Task: estimate the r2SCAN result for K2Sr(SO4)2 (R-3m, rhombohedral).
Answer: shear elastic modulus 23 GPa and Young's modulus 61 GPa

Q: What does r2SCAN give for Sc2SiTe (R-3m)?
A: The shear elastic modulus is 44 GPa and the Young's modulus is 110 GPa.

Q: What does r2SCAN+rVV10 give for Rb2Mg(H2P2O7)2·2H2O (P-1, triclinic)?
A: The shear elastic modulus is 15 GPa and the Young's modulus is 36 GPa.

Task: estimate the r2SCAN result for Sr3BiN (Pm-3m).
Answer: shear elastic modulus 40 GPa and Young's modulus 94 GPa

Task: estimate the r2SCAN result for HfTi3N (Pmn21, orthorhombic).
Answer: shear elastic modulus 62 GPa and Young's modulus 163 GPa

Q: What does r2SCAN give for TlZnF3 (Pm-3m, cubic)?
A: The shear elastic modulus is 35 GPa and the Young's modulus is 92 GPa.

Q: What does r2SCAN+rVV10 give for TlYTe4 (P4/nbm)?
A: The shear elastic modulus is 20 GPa and the Young's modulus is 52 GPa.

Q: What does r2SCAN give for MnFe3Si8 (P4/mmm)?
A: The shear elastic modulus is 125 GPa and the Young's modulus is 309 GPa.

Task: estimate the r2SCAN result for Ni5InAs (P4/mmm).
Answer: shear elastic modulus 71 GPa and Young's modulus 187 GPa

Q: What does PBEsol give for Cr5B3 (I4/mcm, tetragonal)?
A: The shear elastic modulus is 212 GPa and the Young's modulus is 519 GPa.

Task: estimate the r2SCAN result for HfTa3N6 (P21/m).
Answer: shear elastic modulus 178 GPa and Young's modulus 452 GPa

Task: estimate the r2SCAN result for Fe7Ni3 (P4/mmm).
Answer: shear elastic modulus 33 GPa and Young's modulus 94 GPa

Q: What does r2SCAN give for ZrNb2C2 (R-3m, rhombohedral)?
A: The shear elastic modulus is 133 GPa and the Young's modulus is 333 GPa.

Q: What does r2SCAN give for CuMg2GaS4 (I-42m)?
A: The shear elastic modulus is 27 GPa and the Young's modulus is 71 GPa.

Task: estimate the r2SCAN result for ZnInGaS4 (I-4).
Answer: shear elastic modulus 25 GPa and Young's modulus 62 GPa

Task: estimate the r2SCAN result for cubic KZnF3.
Answer: shear elastic modulus 40 GPa and Young's modulus 103 GPa
In the lab, it shows a shear modulus of 39.2 GPa (Voigt average of measured elastic constants).

Task: estimate the r2SCAN result for Ba2Sr(AsO4)2 (R-3m, rhombohedral).
Answer: shear elastic modulus 37 GPa and Young's modulus 97 GPa

Task: estimate the r2SCAN+U+rVV10 result for SrV2O5 (Pmmn).
Answer: shear elastic modulus 46 GPa and Young's modulus 113 GPa

Task: estimate the r2SCAN+rVV10 result for KSrP3O9 (P-1).
Answer: shear elastic modulus 28 GPa and Young's modulus 72 GPa

Task: estimate the r2SCAN result for Ta6Mo5Fe (Immm).
Answer: shear elastic modulus 91 GPa and Young's modulus 241 GPa

Task: estimate the r2SCAN result for LiY6S8 (Fm-3m, cubic).
Answer: shear elastic modulus 53 GPa and Young's modulus 132 GPa

Task: estimate the r2SCAN result for Be2GeSiN4 (I-4, tetragonal).
Answer: shear elastic modulus 170 GPa and Young's modulus 407 GPa

Task: estimate the r2SCAN result for VFe4Co (P3m1, trigonal).
Answer: shear elastic modulus 106 GPa and Young's modulus 262 GPa

Task: estimate the r2SCAN result for UCu2As2 (P-3m1, trigonal).
Answer: shear elastic modulus 36 GPa and Young's modulus 97 GPa

Task: estimate the r2SCAN result for Ba2PdO3 (Immm, orthorhombic).
Answer: shear elastic modulus 47 GPa and Young's modulus 122 GPa

Q: What does r2SCAN give for Sc3Co2Ga9 (Immm, orthorhombic)?
A: The shear elastic modulus is 70 GPa and the Young's modulus is 172 GPa.

Task: estimate the r2SCAN result for AgRh2S4 (Fd-3m, cubic).
Answer: shear elastic modulus 17 GPa and Young's modulus 49 GPa

Task: estimate the r2SCAN result for NiZn3 (I4/mmm, tetragonal).
Answer: shear elastic modulus 37 GPa and Young's modulus 101 GPa

Task: estimate the r2SCAN+rVV10 result for In8BiAs7 (F-43m, cubic).
Answer: shear elastic modulus 26 GPa and Young's modulus 68 GPa

Q: What does r2SCAN give for MoN (P63/mmc, hexagonal)?
A: The shear elastic modulus is 225 GPa and the Young's modulus is 562 GPa.
In experiments on MoN (P63mc), the shear modulus is 190 GPa (ultrasonic sound velocities).

Q: What does r2SCAN give for NaGeSbO5 (C2/c, monoclinic)?
A: The shear elastic modulus is 53 GPa and the Young's modulus is 136 GPa.

Task: estimate the r2SCAN result for Zr2S (Pnnm, orthorhombic).
Answer: shear elastic modulus 70 GPa and Young's modulus 180 GPa